DFT results

crystal & space group & case & experiment & functional & remark & result \\
\hline
CO2 & C2 & -4.5% biaxial strain in the (001) plane & unstrained CO2 (Pa-3): volume = 14.82 Å³/atom (150 K, diffraction) & PBEsol & - & volume 8.7 Å³ per atom \\
HfTiN2 & P4/mmm & +1% biaxial strain in the (001) plane & - & revPBE & doubtful & ΔE vs. the undeformed cell 3.565 meV per atom \\
hexagonal InPbSi & P63/mmc & at 1.5 gigapascals & - & PBEsol & - & average DOS within approximately ±0.2 eV of the Fermi level 0.420 states/eV per atom \\
HfZr3O8 & P-4m2 & - & - & PW91 & - & volume 14.5 Å³ per atom \\
CaAl2ZrO6 & R32 & at 3 GPa & - & PBEsol & - & volume 9.7 Å³ per atom \\
orthorhombic BaSrRu2O6 & Amm2 & uniaxial [001] strain of +1% & - & vdW-DF-cx & - & average DOS within approximately ±0.2 eV of the Fermi level 0.671 states/eV per atom; ΔE vs. the undeformed cell 0.663 meV per atom; uniaxial normal stress (compression negative) 1.562 GPa \\
rhombohedral Au5Bi & R32 & - & - & PW91 & - & E_form 0.08 eV per atom \\
rhombohedral Ga2NSb & R3m & - & - & PBEsol & - & ρ 6.207 g/cm^3; ⟨d_NN⟩ 2.154 angstrom; unit-cell edge length a 3.536 angstrom; unit cell dimension c 20.40 angstrom; average N-site bond length (4 nearest neighbors) 2.058 angstrom \\